Computed values

SmNiRuGe2 (#119), at 4.5 GPa
functional: PET-OMat-S (machine-learned potential)
volume: 16.8 Å³ per atom

Pb3Zn2S5 (#119)
functional: DFT (PBEsol)
volume: 27.2 Å³ per atom

HfTiGe (#129), +1% biaxial strain in the (110) plane
functional: DFT (PBEsol)
volume: 17.4 Å³ per atom

ordered Sr0.5Ca0.5ZnCl4 (#82)
functional: DFT (PBEsol)
volume: 23.7 Å³ per atom

TaVCN (R-3m)
functional: r2SCAN meta-GGA
volume: 10.0 Å³ per atom

Sc3RuCoGa4 (#174), -1.6% biaxial strain in the (0001) plane
functional: DFT (PBEsol)
volume: 15.8 Å³ per atom

Fe4RhGa5 (#123)
functional: DFT-LDA
volume: 11.6 Å³ per atom

alpha-NbO2 (#88), at 3 GPa
functional: DFT (PBEsol)
volume: 11.5 Å³ per atom
observed: NbO2 (I41/a) at ambient pressure: volume = 11.71 Å³/atom (diffraction)

Fe2GaC (#187)
functional: r2SCAN meta-GGA
volume: 10.5 Å³ per atom

HfCoGe (Pnma)
functional: PET-OMAD-S (machine-learned potential)
volume: 14.7 Å³ per atom

SiTe3 (P4/mmm)
functional: r2SCAN meta-GGA
volume: 29.1 Å³ per atom

WPd4 (#87)
functional: SevenNet-l3i5 (machine-learned potential)
volume: 15.2 Å³ per atom